First-principles data

Crystal & Symmetry & Case & Method & Remark & Calculated E_g [eV] & lab value \\
\hline
Ga5P2AsSb2 & I-4m2 & - & DFT (PBEsol) & - & 0.26 & - \\
MnPt7 & Cmmm & - & optPBE-vdW & - & 0.00 & - \\
In2B2PAs3 & Cm & - & HSE03 & - & 0.27 & - \\
Ba2Li6In & P-3m1 & +3% uniaxial strain along [0001], other dimensions held & HISS & - & 0.00 & - \\
Au2ZnSiSe4 & Pmn21 & -3% uniaxial strain along [001], other dimensions held & PBEsol+D3(BJ) & - & 0.80 & - \\
BeRuSi & I4mm & - & r2SCAN meta-GGA & doubtful: the gap is so narrow that the bands may be crossed or inverted & 0.02 & - \\
chalcopyrite CuAlSe2 & - & - & HSE06 hybrid DFT & - & 2.30 & band gap = 2.67 eV (chalcopyrite, 298 K) \\
Fe5B2 & Cmmm & - & mBEEF & - & 0.00 & - \\
Ni5GaP & P4/mmm & -1.6% biaxial strain in the (100) plane & DFT (PBEsol) & - & 0.00 & - \\
SiPd2 & I4/mmm & +2.25% shear strain between [100] and [001] & SCAN+rVV10 & - & 0.00 & unstrained SiPd2 (P-62m): band gap = 0 eV (a metal, no gap) \\
Cr2Pd3Pt5 & Pm & spins ferromagnetic & HSE12s & doubtful: the cell isn't fully relaxed & 0.00 & - \\
Ga2Al2Se3S & P3m1 & at 2 GPa & r²SCAN+D3(BJ) & - & 1.14 & - \\
CrO2 & R3m & - & DFT-LDA & doubtful: the gap is so narrow that the bands may be crossed or inverted & 0.12 & - \\
BaRuGeO6 & P312 & - & r2SCAN meta-GGA & - & 0.00 & - \\
PdSeBr & C2/m & on the lattice of PdSBr & evGW0@r²SCAN & - & 1.71 & - \\
CsKCa2P2 & P4mm & - & HSE06 hybrid DFT & - & 2.13 & - \\
YIn5AlN7 & R3m & - & HSE06 hybrid DFT & - & 1.71 & - \\
LuGaO3 & Pm-3m & - & HSE06 hybrid DFT & - & 4.59 & - \\
Ti3Nb2V2 & C2/m & - & r2SCAN meta-GGA & - & 0.00 & - \\
ScTi2N3 & P-3m1 & on the lattice of ScHf2N3 & DFT-LDA & - & 0.00 & - \\
Y5CoAu4 & P4/mmm & - & r2SCAN meta-GGA & - & 0.00 & - \\
Y4AuAsSe2 & P2/m & +1.6% uniaxial strain along [010], other dimensions held & DFT (PBEsol) & - & 0.00 & - \\
Pb3SSe2 & P-3m1 & +1.5% biaxial strain in the (0001) plane, other dimensions held & DFT-LDA & - & 0.29 & - \\
Ga2AlP3 & Cm & +1% biaxial strain in the (010) plane & PBE0@PBE & - & 2.76 & - \\
ZrNH & P42/mmc & - & DFT-LDA & - & 0.00 & - \\
RhCo4Ni & P3m1 & - & DFT-LDA & - & 0.00 & - \\
Sc3SiS2 & Immm & - & DFT-LDA & - & 0.00 & - \\
Ba3In2O6 & I4/mmm & -0.75% uniaxial strain along [100] & HSE06 hybrid DFT & - & 2.11 & unstrained Ba3In2O6 (tetragonal, I4/mmm): band gap = 2.8 eV (powder) \\
NiAuAg3In & P-6m2 & on the lattice of NiAuCu3In & PBEsol+SOC & - & 0.00 & - \\
Na4AlGa3O8 & P1 & - & GW (G0W0@HSE06) & - & 6.24 & - \\
HfZr2SiC4 & P3m1 & - & AM05 & - & 0.94 & - \\
8H-SiC & - & +1.8% shear strain between [11-20] and [1-100] & GFN1-xTB (tight binding) & - & 2.07 & unstrained SiC (8H, P63mc): band gap = 2.86 eV (indirect, exciton gap) \\